Computed values

formula & space group & system & measured & functional & remark & result \\
\hline
BaPt2As & I-42d & - & - & r²SCAN & - & a 5.230 Å; cell parameter along the c axis 16.17 Å; crystal density 9.047 g cm⁻³; mean nearest-neighbour distance 2.679 Å; smallest first-neighbour distance of barium 3.489 Å; distance from Ba to its farthest first-shell neighbor 3.698 Å \\
germanium dichloride & No. 19 & - & - & LDA (VWN) & - & calculated minimum direct band gap 2.480 eV \\
Rb3K3Hg3Te2Se & Imm2 & at 4 GPa & - & r²SCAN & - & a 5.567 Å; lattice constant b 16.75 Å; cell parameter along the c axis 7.942 Å; crystal density 5.872 g cm⁻³; mean nearest-neighbour distance 3.338 Å; smallest first-neighbour distance of rubidium 3.273 Å \\
BaEu4Y & No. 123 & lattice parameters set to BaEu4Ca values & - & r²SCAN & - & spin polarization ratio near the Fermi energy 39.83 %; maximum site-projected spin moment 7.494 μ_B \\
InAl3AsSb3 & Cm & +3% biaxial strain in the (001) plane, other dimensions held & - & HSE06 & - & mean nearest-neighbour distance 2.652 Å; smallest first-neighbour distance of indium 2.805 Å; distance from In to its farthest first-shell neighbor 2.867 Å \\
strontium oxide & No. 194 & - & SrO (rocksalt, Fm-3m): bulk modulus 86.7 GPa & PBEsol & - & B0 76 GPa \\
Cu2NiO2 & No. 164 & - & - & LDA & - & electronic DOS in a window of about ±0.2 eV centered on the Fermi energy 0.531 states/eV per atom; spin polarization ratio near the Fermi energy 54.51 %; maximum site-projected spin moment 0.782 μ_B \\
Zr6InGa2N3 & No. 12 & - & - & PBEsol & without LO-TO splitting & highest phonon wavenumber at q = 0 (without LO–TO splitting) 535 cm^-1 \\
In2NAs & P3m1 & -1.5% biaxial strain in the (10-10) plane & - & PBEsol & - & resistivity ρ at 300 K 70 μΩ-cm \\
ZrTa3C4 & No. 139 & - & - & PBEsol & - & average volume per atom 11 Å³ per atom \\
LiAg4H5 & I4/m & on the lattice of LiAg4F5 & - & r²SCAN & without LO-TO splitting & highest phonon wavenumber at q = 0 (without LO–TO splitting) 1146 cm^-1 \\
KTl2TaO4 & Cm & -1.5% biaxial strain in the (001) plane & - & r²SCAN & - & a 10.37 Å; lattice constant b 6.265 Å; cell parameter along the c axis 5.989 Å; crystal density 6.916 g cm⁻³; mean nearest-neighbour distance 2.098 Å; smallest first-neighbour distance of potassium 2.614 Å \\
Ru2Si & No. 225 & under 8 GPa & - & LDA & without LO-TO splitting & highest phonon wavenumber at q = 0 (without LO–TO splitting) 435 cm^-1 \\
Li2TeI4Br2 & No. 5 & - & - & SCAN & doubtful: it includes the strain energy of another functional's geometry & formation energy referenced to the P-31m phases of Li2TeI6 and Li2TeBr6 5.305 meV/atom \\
Ba2SrSO6 & No. 225 & under 4.5 GPa & - & r²SCAN & - & average volume per atom 13 Å³ per atom \\
Al4GeHfO10 & No. 38 & under 10 GPa & - & HSE06 & without LO-TO splitting & highest phonon wavenumber at q = 0 (without LO–TO splitting) 952 cm^-1 \\
Cu2C4N2H4IBr & No. 1 & - & - & PET-MAD-S 1.6+D3(BJ) (machine-learned potential) & - & B0 16 GPa \\
NaAuP2 & No. 8 & - & - & AM05 & doubtful: the gap is so narrow that the bands may be crossed or inverted & calculated E_gap 0.1 eV \\
TiTaMo4 & No. 65 & - & - & PBEsol & - & heat of formation -0.2 eV per atom \\
Zn3Au4Sn & No. 229 & - & - & PBEsol & - & heat of formation -0.1 eV per atom \\
CsSrGaCl6 & P312 & - & - & MACE-MPA-0+D3(BJ) (machine-learned potential) & - & heat of formation -2.0 eV per atom \\
YSn & No. 63 & - & - & SevenNet-0 (machine-learned potential) & - & average volume per atom 28 Å³ per atom \\
WIr7 & No. 225 & - & - & HSEsol & - & average volume per atom 14 Å³ per atom \\
HfSn2O6 & No. 162 & lattice parameters set to HfPt2O6 values & - & PBEsol & - & static dielectric constant ε0 15 \\
VC & Cmcm & on the lattice of VB & - & LDA & - & electronic DOS in a window of about ±0.2 eV centered on the Fermi energy 0.762 states/eV per atom; Fermi-surface average of vF 3.710 10⁵ m/s \\
Nb3In & Cmmm & - & Nb3In (Pm-3n): volume 18.64 Å³/atom (diffraction) & r²SCAN & - & average volume per atom 19 Å³ per atom \\
Sn7Ge & No. 8 & - & - & r²SCAN & - & average volume per atom 34 Å³ per atom \\
Ni2AuZn & No. 12 & - & - & HISS & - & electronic DOS in a window of about ±0.4 eV centered on the Fermi energy 0.223 states/eV per atom; spin polarization ratio near the Fermi energy 5.46 %; maximum site-projected spin moment 0.938 μ_B \\
tetragonal scheelite lutetium niobate & - & - & - & HSE12s & - & calculated minimum direct band gap 5.729 eV \\
Ba2NiSi3 & No. 25 & - & - & r2SCAN+rVV10 & - & heat of formation -0.5 eV per atom \\
MgInAlO4 & No. 160 & ε_[0001] = +2%, uniaxial & - & r²SCAN & - & E_strain 2.762 meV/atom; uniaxial stress (tension positive) 4.182 GPa \\
silica & No. 164 & - & SiO2 (amorphous, fused silica): band gap 8.9 eV & SCAN & - & calculated E_gap 7.3 eV \\